DFT results

* AlB2 in P6/mmm, No. 191, lithium substituting for aluminum, on 1 of 24 sublattice sites: GAM density of states within about 0.4 eV of the Fermi level 0.117 states/eV per atom
* NiAu, (001)-oriented film, ca. 14 Å thick: DFT-HSE06 (remark: doubtful) work function 4.8 eV
* Mg3S2Se in Cc, No. 9, (0 1 0) slab, 6.1-Å-thick slab: DFT (LDA) ionization energy 6.1 eV
* SnGe10Si in P3m1, No. 156, neutral missing germanium atom (site 3 of 10), supercell size: 48 atoms, reference: pure elements: PET-OMAD-S (machine-learned potential) formation energy 2.1 eV
* YScAl2N4 in R3m, No. 160, (11-20) slab, 4.7-Å-thick slab: DFT-PBEsol (remark: doubtful: the cell isn't fully relaxed) electron affinity 2.7 eV
* ScPdAuZn in F-43m, No. 216, (1 1 0) slab, 6.8-Å-thick slab: DFT-PBEsol work function 4.1 eV
* Ba5Ga2Bi5 in C2/m, No. 12, (1 1 0) slab, 9.0-Å-thick slab: HISS (remark: doubtful: it includes the strain energy of another functional's geometry) surface energy 0.5 J/m2
* Rh3Sn in Pm-3m, No. 221, antimony substituting for tin, on 1 of 8 sublattice sites: DFT-HSE06 substitution energy -0.1 eV
* Ir2RhAl3 in P4/mmm, No. 123, neutral aluminum-on-iridium antisite, supercell size: 24 atoms, reference: pure elements: DFT-HSE06 (remark: doubtful: it includes the strain energy of another functional's geometry) formation energy 3.0 eV
* KTaO3 in Pm-3m, No. 221, tungsten substituting for tantalum, on 1 of 8 sublattice sites: DFT-HSE06 computed widest gap near the Fermi level 2.825 eV, computed gap between filled and empty levels 0.000 eV; vs expt.: undoped KTaO3 (Pm-3m): band gap = 3.5 eV (powder, diffuse reflectance)
* ZrW2O8 in C2/m, No. 12: DFT-PBEsol shear modulus (Hill average) 22.63 GPa, Young's modulus (Hill average) 53.14 GPa, highest zone-centre vibration of the computed cell 1016 cm⁻¹, median energy of the optical transitions 6.597 eV, Poisson's ratio (Hill average) 0.174, longitudinal speed of sound in a polycrystal 3.315 km/s
* Sc6Sn2Si in P-62m, (10-10) surface, 6.6 Å film: DFT-HSE06 (remark: doubtful: it includes the strain energy of another functional's geometry) surface energy 1.4 J/m2
* BaYPd2Ga2 in P-3m1, No. 164, (11-20) slab, 6.8-Å-thick slab: DFT-HSE06 density of states within about 0.2 eV of the Fermi level 0.698 states/eV per atom
* CrCuMn2O4F4 in Immm, No. 71: HSEsol (remark: doubtful: it includes the strain energy of another functional's geometry) energy of mixing from CuMnO2F2 and CrMnO2F2 in the Cmmm structure 14.44 meV/atom
* CV2 in Pbcn, (110) surface, 7.1 Å film: DFT-PBEsol surface energy 3.4 J/m2
* ordered Mg0.25Hg0.5Zn0.25S in R3m, No. 160, (11-20) slab, 6.0-Å-thick slab: DFT-PBEsol electron affinity 4.2 eV
* CaAu10Cu2 in P-1, No. 2, neutral gold-on-copper antisite, supercell size: 26 atoms, reference: pure elements: PET-OMat-S (machine-learned potential) formation energy 0.2 eV
* ordered Hf1.5Ti0.5GaSi2 in Cm, No. 8: DFT-r2SCAN density of states within about 0.4 eV of the Fermi level 0.423 states/eV per atom, energy of mixing from Hf2GaSi2 and Ti2GaSi2 in the Immm structure 9.089 meV/atom
* Ca3InO in Pm-3m, No. 221, neutral missing oxygen atom, supercell size: 35 atoms, reference: pure elements: GAM (remark: doubtful: it includes the strain energy of another functional's geometry) formation energy 5.3 eV
* MgIn4Ga4 in I4/mmm, No. 139, (0 0 1) slab, 9.4-Å-thick slab: DFT-PBEsol mean distance to the nearest neighbour 2.949 Å, distance between the film's outermost nuclei 7.370 Å, shortest distance between two atoms 2.811 Å
* CeY3S6 in P2_1/m, No. 11, (0 1 0) slab, 5.9-Å-thick slab: DFT-HSE06 net magnetic moment 0.1 μB/atom
* CaMgSbI in R-3m, No. 166: PBEsol+D3 mean electron effective mass 0.34 m_e
* BaSr2Ga2Si2 in Immm, No. 71, (1 0 0) slab, 10.4-Å-thick slab: r2SCAN+SOC density of states within about 0.2 eV of the Fermi level 0.740 states/eV per atom
* Ni2AuIn2 in P4/mbm, No. 127, (1 0 0) slab, 10.3-Å-thick slab: vdW-DF3-opt2 work function 4.5 eV